Calculated properties

Crystal  Symmetry  System  Functional  Remark  Result  experiment
Ca2GaIO6  R3  -  SevenNet-0 (machine-learned potential)  -  bulk modulus 54 GPa  -
trimanganese silicide  Pm-3m  constrained to the Mn3Ge lattice  HISS  -  net spin moment 3.4 Bohr magnetons per atom  -
In3GaNAs3  Amm2  -  HSE  -  V/N 24 Å3/atom  -
TiCr5  C2/m  -  OFR2  -  density of states N(E) averaged over approximately EF ± 0.2 eV 0.654 states/eV per atom  -
wurtzite gallium nitride  P63mc  [11-20], [1-100] shear strain component = +4.5%  GGA-PBEsol  -  softest optical mode frequency at q = 0 (negative if unstable) 133.8 cm^-1; mean phonon thermal conductivity κph at a temperature of 300 K 210.4 W/m·K; κ_lat ⊥ c at room temperature 214.1 W/m·K; lattice thermal conductivity κL along c at room temperature 202.9 W/m·K; average lattice thermal conductivity of the isotopically pure crystal at room temperature 285.7 W/m·K  GaN (P63mc): thermal conductivity 2 W/(cm K) (single crystal, 1e+18 carriers per cm³, in the basal plane, 298 K, n-type, laser flash); unstrained GaN (P63mc): thermal conductivity 230 W/(m K) (295 K), thermal conductivity 200 W/(m K) (along c)
Cs2MoF5  P4/mmm  -0.75% biaxial strain in the (001) plane  GGA-PBEsol  not the ground state  V/N 22 Å3/atom  -
Zr3S3SeTe2  Cm  under biaxial strain of +1.5% in the (001) plane  rVV10  without LO-TO splitting  ω_max(Γ) 309 cm^-1  -
gold difluoride  Cmce  uniaxial strain ∥ [001]: -1%  r2SCAN+D3(BJ)  -  V/N 15 Å3/atom  -
AgCu2PTe4  I-42m  -  r²SCAN  -  ρ_calc 5.957 g cm⁻³; nearest-neighbor distance averaged over all atoms 2.573 Å; lattice parameter a 6.143 Å; unit-cell edge length c 11.47 Å; mean bond length between the P site and its 4 nearest neighbours 2.540 Å  -
AgTlSe2  R-3m  +2.4% biaxial strain in the (11-20) plane  WC  -  V/N 23 Å3/atom  unstrained AgTlSe2 (P-31m): volume 28.01 Å³/atom (diffraction)
Cu2SnTe3  Cm  -  HSE  doubtful  theoretical band gap 0.3 eV  -
SrPdMnSi2  F222  -  HISS  -  net spin moment 0.9 Bohr magnetons per atom  -
Hg5S2Se3  R3m  -  M08-HX  -  theoretical min. direct gap 2.176 eV  -
Ca2MoO5  C2  external pressure of 6 GPa  HSE06+BSE  -  ground-state direct-exciton binding energy 1.724 eV; energy of the first bright exciton 3.433 eV; index of refraction at 589 nm (excitons included) 2.065  -
ScHfAg  P21/m  -  r²SCAN  -  lattice parameter a 3.223 Å; lattice constant b 4.912 Å; unit-cell edge length c 7.996 Å; ρ_calc 8.873 g cm⁻³; nearest-neighbor distance averaged over all atoms 2.982 Å; average distance from Sc to its 12 nearest neighbors 3.093 Å  -
SrAuCuGe2  I-4m2  under biaxial strain of +0.75% in the (001) plane  HSE12  -  theoretical band gap 0.0 eV  -